Simulation summary

YAuAs2 (P4/nmm) / revTPSS / volume per atom 19.9 A^3/atom
SiGe9 (Imm2) / r2SCAN / volume per atom 22.5 A^3/atom
InCrO3 (R3c), under biaxial strain of -2% in the (10-10) plane / MACE-MPA-0 (machine-learned potential) / volume per atom 11.3 A^3/atom
SrCo2HfO6 (R-3c) / PBE+U / volume per atom 14.7 A^3/atom
Ba4AlFeNb2O12 (Amm2), [010] axis strained uniaxially by +1.5% / CHGNet 0.3.0 (machine-learned potential) / volume per atom 13.8 A^3/atom
Ga12P6BiSb4As (Cm) / PBEsol / volume per atom 23.9 A^3/atom
K2SnCl6 (Fm-3m) / LDA / volume per atom 24.8 A^3/atom [expt.: volume 27.64 Å³/atom (diffraction)]
Sn2SbNbO6 (P4/mmm) / SevenNet-0 (machine-learned potential) / volume per atom 14.5 A^3/atom
Nb4CAs3 (P3m1) / LDA / volume per atom 15.4 A^3/atom
Li2SrTaNbS7 (Cmmm) / PBEsol / volume per atom 19.6 A^3/atom
AgCuAl (I4mm), at 16 gigapascals / LDA / volume per atom 12.6 A^3/atom
Cd2SeTe (P3m1) / PBE / volume per atom 32.7 A^3/atom